Computed values

When CsSc(SeO3)2 (space group Pnma) is calculated with vdW-DF-cx, the computed smallest valence-to-conduction band separation at the same k-point is 4.26 eV. In experiments on it, the optical gap is 5.2 eV (298 K, UV-vis diffuse reflectance).

When strontium hafnate (SrHfO3) (space group Pnma) is calculated with HSE06+D3, the computed smallest valence-to-conduction band separation at the same k-point is 5.90 eV. In the lab, SrHfO3 (Pnma) shows a band gap of 6.1 eV (film, spectroscopic ellipsometry).

When CsPbI2Br (space group Pnma) is calculated with DFT-HSE06, the computed smallest valence-to-conduction band separation at the same k-point is 2.42 eV.

We ran B3LYP on ferruccite (NaBF4) (space group Cmcm) and found that its computed smallest valence-to-conduction band separation at the same k-point is 10.55 eV.

We ran HSEsol on Yb2CdS4 (space group Fd-3m) and found that its computed smallest valence-to-conduction band separation at the same k-point is 1.98 eV. Experiment gives Yb2CdS4 (Fd-3m) a band gap of 2.4 eV (powder, 300 K, optical).

We ran G0W0 from r2SCAN on platinum diselenide (PtSe2) (space group P-3m1) (at the r2SCAN geometry) and found that its computed smallest valence-to-conduction band separation at the same k-point is 1.28 eV.

We ran G0W0 from r2SCAN on Tl2Hg3Se4 (space group C2/c) (on the r2SCAN+rVV10 structure) and found that its computed smallest valence-to-conduction band separation at the same k-point is 2.05 eV. In the lab, it shows an optical gap of 1.57 eV (at an unstated temperature).

We ran r2SCANh on wurtzite-derived zinc silicon nitride and found that its computed smallest valence-to-conduction band separation at the same k-point is 5.03 eV.

When CsCuZrS3 (space group Cmcm) (at the r2SCAN geometry) is calculated with an optimally tuned hybrid with spin-orbit coupling, the computed smallest valence-to-conduction band separation at the same k-point is 1.85 eV. In experiments on it, the band gap is 1.42 eV (diffuse reflectance).

When Cs2In2(Te4O10)(TeO3)2 (space group P-1) is calculated with HSEsol, the computed smallest valence-to-conduction band separation at the same k-point is 4.43 eV.

When PbBiO2Cl (space group Cmcm) is calculated with optB88-vdW, the computed smallest valence-to-conduction band separation at the same k-point is 2.13 eV. Experiment gives it an optical gap of 2.45 eV (at an unstated temperature, by diffuse reflectance, on a powder).

When double perovskite barium yttrium tantalate (space group Fm-3m) is calculated with PBE0, the computed smallest valence-to-conduction band separation at the same k-point is 5.75 eV. In experiments on it, the band gap is 4.6 eV (powder, diffuse reflectance).

When calciotantite (CaTa4O11) is calculated with DFT-HSE06, the computed smallest valence-to-conduction band separation at the same k-point is 5.21 eV. Experiment gives it a band gap of 4.4 eV (powder).

When Eu3Sb4S9 (space group Pnma) is calculated with HSEsol, the computed smallest valence-to-conduction band separation at the same k-point is 0.70 eV.

We ran B3LYP on ZnIn2Te4 (space group I-4) (on the r2SCAN+rVV10 structure) and found that its computed smallest valence-to-conduction band separation at the same k-point is 1.99 eV. Experimentally, it has a smallest direct gap of 1.87 eV (reflectivity).

We ran revPBE on BSb (space group F-43m) and found that its computed smallest valence-to-conduction band separation at the same k-point is 2.34 eV.

When mercury(II) chloride (HgCl2) (space group Pnma) (geometry from r2SCAN plus rVV10 nonlocal correlation) is calculated with GLLB-SC, the computed smallest valence-to-conduction band separation at the same k-point is 4.79 eV. When it is measured, the optical gap is 4.45 eV (300 K, optical absorption edge).

We ran optB86b-vdW on BaMn2Sb2 (space group I4/mmm) and found that its computed smallest valence-to-conduction band separation at the same k-point is 0.29 eV. When it is measured, the band gap is 0.41 eV (tetragonal ThCr2Si2-type, four-probe electrical resistivity).

When scheelite-type strontium molybdate (at the r2SCAN geometry) is calculated with LC-ωPBE, the computed smallest valence-to-conduction band separation at the same k-point is 10.84 eV.

When wadeite-type potassium tetrasilicate is calculated with B3LYP, the computed smallest valence-to-conduction band separation at the same k-point is 7.15 eV.

When Re4Si7 (space group Cm) is calculated with r2SCANh, the computed smallest valence-to-conduction band separation at the same k-point is 0.60 eV. When ReSi1.75 (alloy, triclinic, P1) is measured, the smallest direct gap is 0.36 eV (298 K, optical measurements).

When aluminium oxyhydroxide (AlO(OH)) (space group Pmn21) is calculated with r2SCANh, the computed smallest valence-to-conduction band separation at the same k-point is 7.87 eV.

When DyFeO3 (space group Pnma) is calculated with PBE0 (remark: 4f levels left out), the computed smallest valence-to-conduction band separation at the same k-point is 4.40 eV. Experimentally, DyFeO3 (Pnma) has a band gap of 2.1 eV (nanostructure).

We ran revTPSS on sodium triborate (NaB3O5) (space group P21/c) and found that its computed smallest valence-to-conduction band separation at the same k-point is 5.64 eV.

We ran DFT (LDA) on berthierite (FeSb2S4) and found that its computed smallest valence-to-conduction band separation at the same k-point is 0.40 eV.

We ran r2SCAN+rVV10 on alpha-calcium tetraborate and found that its computed smallest valence-to-conduction band separation at the same k-point is 6.38 eV.

We ran DD-RSH-CAM with spin-orbit coupling on ZnCo2O4 (space group Fd-3m) (on the r2SCAN+U structure) and found that its computed smallest valence-to-conduction band separation at the same k-point is 6.11 eV. In the lab, ZnCo2O4 (Fd-3m) shows an optical gap of 2.26 eV (film, optical transmission).

When strontium thiogallate (SrGa2S4) (space group Fddd) (at the r2SCAN geometry) is calculated with LAK, the computed smallest valence-to-conduction band separation at the same k-point is 3.48 eV.

When trigonal tellurium is calculated with HSE06+D3, the computed smallest valence-to-conduction band separation at the same k-point is 0.45 eV. In experiments on it, the band gap is 0.33 eV.

When CsCeCdSe3 (space group Cmcm) is calculated with r2SCAN0, the computed smallest valence-to-conduction band separation at the same k-point is 4.06 eV. As measured, it has a band gap of 2.4 eV (orthorhombic).

When α-Cd3P2 (space group P42/nmc) is calculated with DFT-HSE06, the computed smallest valence-to-conduction band separation at the same k-point is 0.66 eV. As measured, it has a band gap of 0.55 eV (tetragonal).

When Tl6SI4 (space group P4/mnc) is calculated with HSE06+D3, the computed smallest valence-to-conduction band separation at the same k-point is 1.88 eV. When Tl6SI4 (P4/mnc) is measured, the band gap is 2.1 eV.